W3GeSi5 [Fmm2], -2% uniaxial strain along [001] | r2SCAN | first-shell Si bond distance (max.) 2.662 Å | mean strain normal to the load axis 0.356 %
Bi-IV | PBE | volume per atom 32 Å3/atom [observed: Bi (R-3m): volume 35.38 Å³/atom (diffraction)]
ordered GaTe$_{0.5}$Se$_{0.5}$, freestanding sheet | PBEsol | formation energy per atom -0.4 eV per atom
MoTe2 [Pa-3], at 1.5 GPa | rev-vdW-DF2 | a 6.689 Å | density ρ 7.793 g/cm^3 | mean nearest-neighbor separation 2.762 Å | average distance from the Te site to its 3 nearest neighbors 2.762 Å [observed: MoTe2 (P63/mmc) at ambient pressure: density 7.7 g/cm³]
ordered Zr$_{0.5}$Ti$_{0.5}$TaSi [Amm2, #38], 6 GPa | LDA | volume per atom 16 Å3/atom
WAsI [P-6m2, #187] | rev-vdW-DF2 | volume per atom 21 Å3/atom
PtNi$_3$Si$_4$ [Pm, #6], (100) plane strained biaxially by -0.5% | PBE | first-shell Ni bond distance (max.) 2.779 Å | perpendicular strain ε$_⊥$ along the (100) normal 0.408 %
HfZrTiN3 [P3m1] | PET-OMat-S (machine-learned potential) | lowest q = 0 optical phonon frequency ν$_{opt}$ (minus sign if imaginary) 118.3 cm^-1
TaAsCl, sheet | AM05 (remark: doubtful) | vacuum work function 5.0 eV
AgAsO$_2$ [P4mm, #99], same cell size and shape as AgSbO$_2$ | PBE+D3(BJ) (remark: doubtful) | average DOS within approximately ±0.2 eV of the Fermi level 0.152 states/eV per atom
Ag3Cu3Sn2 [Pmm2] | PBEsol | a 4.532 Å | lattice parameter b 5.764 Å | cell parameter along the c axis 4.939 Å | density ρ 9.675 g/cm^3 | mean nearest-neighbor separation 2.735 Å | min. Cu–1NN distance 2.698 Å
In$_7$NP$_3$As$_3$ [Imm2, #44], (001) plane strained biaxially by +1.5% | GFN1-xTB (tight binding) | volume per atom 26 Å3/atom
ordered Si$_{0.5}$Ge$_{0.3}$Sn$_{0.2}$ [R3m, #160] | MACE-MPA-0 (machine-learned potential) | bulk elastic modulus 71 GPa
GeSi3 [P21/m] | Tersoff (force field) (remark: without LO-TO splitting) | highest Γ-point phonon frequency 528 cm^-1 [observed: Si0.75Ge0.25 (diamond-type random alloy, Fd-3m): highest zone-centre phonon 502 cm⁻¹ (film, 300 K, Raman scattering)]
Cd3Ag3AsP2 [P-6] | PET-OMAD-S (machine-learned potential) | formation energy per atom 0.1 eV per atom
TiSi3O8 [R3m], +3.38% shear strain between [0001] and [1-100] | rigid-ion Morse (force field) | strain energy 1.228 meV atom⁻¹ | shear stress τ 1.266 GPa
LiGaMo$_2$O$_8$ [P-1, #2] | PBEsol | ε(0) 11
Nb$_2$Se$_5$ [C2/m, #12] | PBE | density ρ 3.891 g/cm^3 | mean nearest-neighbor separation 2.433 Å | a 10.21 Å | lattice parameter b 8.741 Å | cell parameter along the c axis 7.034 Å | β (conventional cell) 127.9 deg
SnGeBi2Te5 [R3m], +1.2% biaxial strain in the (0001) plane | rev-vdW-DF2 | strain energy 1.791 meV atom⁻¹ | average in-plane normal stress (+ tensile, − compressive) 0.744 GPa
ordered Na$_{0.5}$Li$_{0.5}$AsSe$_2$ [Cm, #8] | PBEsol+D3 (remark: doubtful: it includes the strain energy of another functional's geometry) | formation energy per atom -0.6 eV per atom
ordered AlP$_{0.5}$As$_{0.5}$ [P-4m2, #115], +5.4% shear, axes [100] and [001] | PBE0 | calculated minimum direct energy gap 2.661 eV
YNbO$_4$ [Cmmm, #65], 2.5 GPa | LDA | m$_h$* (harmonic average over directions) 2.250 m_0
Ba$_2$BiTaO$_6$ [P4/mmm, #123] | PBE | volume per atom 16 Å3/atom
rock-salt TiN [Fm-3m] | PBEsol | volume per atom 9 Å3/atom [observed: volume 9.49 Å³/atom (diffraction)]